optB88-vdW predicts that the (010) surface of Nb3W3Mo2 (Immm, #71) (9.0 Å thick layer) has a D(E) averaged from about 0.2 eV below to about 0.2 eV above EF of 0.759 states/eV per atom.
SOGGA11 gives the neutral V(Fe) defect in FeCoPt2 (I4/mmm, #139) (32-atom host supercell) a D(E) averaged from about 0.4 eV below to about 0.4 eV above EF of 1.045 states/eV per atom, a spin polarisation near the Fermi level of -43.69 %, a total spin moment ms of the cell of 41.21 Bohr magnetons and a highest spin moment of any atom of 3.010 Bohr magnetons.
HSE06 predicts that the (001) surface of YZr4N4 (I4/m, #87) (4.5 Å thick layer) has a D(E) averaged from about 0.2 eV below to about 0.2 eV above EF of 0.330 states/eV per atom.
SOGGA gives a neutral Hf vacancy (next to 12 Al and 4 Hf) in Hf3WAl8 (Cm) (36-atom cell) a D(E) averaged from about 0.4 eV below to about 0.4 eV above EF of 0.491 states/eV per atom.
r²SCAN+SOC gives the (110) surface of HfIrSn (F-43m, #216) (8.9 Å thick layer) a D(E) averaged from about 0.2 eV below to about 0.2 eV above EF of 0.822 states/eV per atom.
r2SCAN predicts that the neutral Ag(i) defect in Cs2ScAgF6 (Fm-3m, #225) (40-atom host supercell) has a maximum host-atom displacement of 1.261 Å.
PBEsol predicts that the (11-20) surface of Co4NiCu (P3m1, #156) (3.7 Å thick layer) has a net spin moment of 1.35 μB per atom.
PBEsol0 predicts that Na2UF6 (P-3, #147) (remark: doubtful) has a calculated widest band gap in the vicinity of the Fermi level of 4.287 eV.
PBEsol+DMFT predicts that the (001) surface of HfMn4As2 (P4_2/mnm, #136) (9.4 Å thick layer) has a calculated band gap Eg of 0.00 eV.
r2SCAN gives the neutral V(Pt) defect (next to 2 Ag and 8 Pt) in Pt8Ag (I4/mmm, #139) (27-atom host supercell) a D(E) averaged from about 0.4 eV below to about 0.4 eV above EF of 0.991 states/eV per atom.
r2SCAN predicts that the (001) surface of NiCu8 (I4/mmm, #139) (7.1 Å thick layer) has a specific surface energy of 1.86 J/m^2.
PBEsol predicts that Ca6SnSiNF (F-43m) has a volume per atom of 22.0 Å^3/atom.
PBEsol gives TiNi2Al5 (I4/mmm, #139) a volume per atom of 13.6 Å^3/atom.
r2SCAN gives a neutral Ag vacancy (site 1 of 2) in Ag3TaSe2Te2 (Cmm2) (32-atom cell) a calculated widest band gap in the vicinity of the Fermi level of 1.526 eV and a calculated energy gap between occupied and unoccupied states of 0.000 eV.
r²SCAN+SOC gives the Sn(Ga) defect (site 4 of 8) in Ga8Te3Se3S2 (Cm, #8) (site fraction 1/16) (remark: doubtful: it includes the strain energy of another functional's geometry) an energy of substitution of 1.55 eV.
HSE06 predicts that ZnMoO4 (P2/c) has a lattice parameter along the a axis of 4.704 Å, a unit cell dimension b of 5.772 Å, a unit-cell edge length c of 4.868 Å, a mass density of 5.662 g/cm3, a mean nearest-neighbor separation of 1.841 Å and a mean interatomic distance between zinc and its 6 nearest neighbouring atoms of 2.135 Å. Measurements on it find a = 4.699, b = 5.749, c = 4.904 Å (powder X-ray diffraction, on the paper's own axes). Measurements on ZnMoO4 (P-1) find a density of 4.34 g/cm³.
r2SCAN gives Hf3Co2Cu2Au (Ama2) a formation energy from the elements of -0.28 eV/atom.
optB88-vdW gives the (110) surface of TiIrZn2 (F-43m, #216) (8.6 Å thick layer) (remark: doubtful: it includes the strain energy of another functional's geometry) a specific surface energy of 1.63 J/m^2.
PBEsol predicts that the (10-10) surface of Sr2Ag3In6 (P-62m) (21.9 Å film) has a specific surface energy of 0.74 J/m^2.
PBEsol predicts that MnFe5Al6 (Cmmm, #65) has a lattice parameter along the a axis of 4.028 Å, a unit cell dimension b of 12.12 Å and a unit-cell edge length c of 5.746 Å.
r²SCAN+rVV10 gives the neutral V(Cs) defect (11-fold site) in Cs2Sb (Pnma, #62) (Cs-rich case, periodic cell with 48 atoms) a formation enthalpy of 1.28 eV.
r2SCAN predicts that the (100) surface of Hg3STe2 (I-4m2) (4.5 Å film) has a mean nearest-neighbor separation of 2.633 Å, a film thickness (nucleus to nucleus) of 3.514 Å and a shortest interatomic distance of 2.474 Å.
HSE06 gives the (110) surface of K3BAs2 (C2/c, #15) (12.6 Å thick layer) a mean nearest-neighbor separation of 2.517 Å, a film thickness (nucleus to nucleus) of 10.98 Å and a shortest interatomic distance of 1.861 Å.
r²SCAN+rVV10 gives the Bi(Ge) defect (5-fold site) in Fe2Ge3 (P-4c2, #116) (site fraction 1/24) (remark: doubtful: it includes the strain energy of another functional's geometry) an energy of substitution of 0.11 eV.